First-principles data

orthorhombic Sr15NiGe16O48 in Imm2 by r2SCANh → formation energy from the elements -2.38 eV per atom
orthorhombic Ag2PbTeS2 in Imm2 by r2SCAN+rVV10 → magnetic moment 0.00 μB per atom
Zr3AlN in Cmcm, (130) surface by r²SCAN → energy of hydrogen adsorption with the regularized-restored SCAN (r²SCAN) functional -1.323 eV
orthorhombic Y2GeP in Cmcm by HSE → atomic volume 22.8 A^3/atom
tetragonal LaPt2Al2 in I4/mmm, (1 0 5) slab by r²SCAN → WF 3.34 eV
LaZn3As3 in Pnma by a learned potential, on slabs that it relaxed and DFT didn't → weighted surface energy ⟨γ⟩ from the Wulff construction (slabs optimised with an ML potential, not with DFT) 0.76 J/m^2, relative area of the predominant {hkl} family on the equilibrium crystal shape (ECS), from MLIP-optimized slabs without DFT reoptimization 40 %, flatness of the equilibrium crystal shape from slabs relaxed with a machine-learning potential rather than DFT 1.22, Wulff shape elongation (MLIP-relaxed slabs, no DFT relaxation) 1.002, equilibrium morphology sphericity (slabs optimised by ML potential, not by DFT) 0.89
orthorhombic ErMnSi in Pnma, (1 0 1) slab by r²SCAN → WF 3.20 eV
trigonal CaU2O6 in P-3m1 by r²SCAN (remark: the magnetic order is undecided) → maximum on-site magnetic moment 0.82 Bohr magnetons, saturation magnetisation μ_0M_s 0.20 T
gamma-Fe2WO6, (0 1 0) slab by r2SCAN+U → H adsorption energy at an anion site -0.98 eV
orthorhombic TiNb2N4 in Cmcm by r²SCAN → magnetic moment 0.00 μB per atom
wurtzite-derived Zn3WN4 by HSE → formation energy from the elements -0.29 eV per atom
tetragonal Ba24CrSi7O40 in I-4m2 by r2SCAN0 → theoretical bandgap energy 4.91 eV
cubic Ag26HgF27 in Fm-3m by r²SCAN → formation energy from the elements -1.15 eV per atom
monoclinic Zr2AlGe in P21/m by r²SCAN → bulk modulus 124 GPa
Gd2ZrO5 in Pnma, (010) surface by r²SCAN → surface energy per unit area 1.11 J/m^2
cubic AsTe in Fm-3m by r²SCAN → shear elastic modulus 24 GPa, Young's modulus 65 GPa
orthorhombic ordered Hg0.25Zn0.75Te in Pmn21, Li dopant on a Zn site (Li_Zn) by the study of a defect (r2SCAN+rVV10, against HSE06's band edges) → impurity formation energy for a Fermi level at the center of the band gap -0.10 eV
TlBiS2 in R-3m by HSE06 with spin-orbit coupling where it matters, at 300 K → hole density-of-states effective mass (HSE06) 0.20 m_0
orthorhombic Ho2InSe in Cmcm by r²SCAN → bulk modulus 74 GPa
orthorhombic SrCeO3 by HSE → theoretical minimum direct energy gap 4.29 eV, crystal density 5.81 g/cm^3, E_hull (compound itself excluded from the hull) 15 meV per atom [expt.: density = 5.81 g/cm³ (orthorhombic perovskite, 298 K, theoretical density from lattice parameters, X-ray diffraction)]
monoclinic La2O2(CO3) in C2/c by r²SCAN → bulk modulus 117 GPa
monoclinic CaCo3O(PO4)3 in P21/m by r2SCANh → atomic volume 11.5 A^3/atom
Fe2(C2O4)(HPO4)2·2H2O in P-1 by r2SCAN+rVV10 → particle flatness (Wulff model) 1.82, area fraction of the dominant facet family in the Wulff shape 38 %, Wulff-averaged surface energy 0.44 J/m^2, E_f of a 5 nm nanoparticle -1.550 eV per atom
monoclinic La2IrGe2 in C2/m by r²SCAN → crystal density 8.56 g/cm^3, E_hull (compound itself excluded from the hull) 19 meV per atom, E_coh 5.48 eV per atom, density of states at the Fermi level 0.65 per eV per atom
tetragonal Cu3GeSe4 in I-42m, (1 1 2) slab by r²SCAN → surface energy per unit area 0.49 J/m^2
orthorhombic BaGa2Se4 in Cccm, neutral Se vacancy (V_Se) by r2SCAN+rVV10 → net moment change per monovacancy (ΔM_vac) 0.00 Bohr magnetons
orthorhombic La2P4O13 in C2221 by an estimate of Ce³⁺'s light (PBEsol ΔSCF and a learned potential's force constants, scaled to measurement) → estimated Eem (Ce³⁺, 5d→4f) 4.06 eV
hexagonal W2N3 in P63/mmc by r2SCAN+rVV10 → crystal density 12.22 g/cm^3, E_hull (compound itself excluded from the hull) 380 meV per atom, E_coh 6.48 eV per atom, density of states at the Fermi level 0.37 per eV per atom
tetragonal La4SbTe7 in P-4m2, (1 1 0) slab by r²SCAN → surface energy per unit area 0.51 J/m^2
Er2Ti2O7 pyrochlore, (3 3 1) slab by r²SCAN → surface energy per unit area 1.32 J/m^2
monoclinic FeMoO4 in P2/c by r2SCAN+U → atomic volume 11.1 A^3/atom
tetragonal TaRh in P4/mmm by r²SCAN → bulk modulus 257 GPa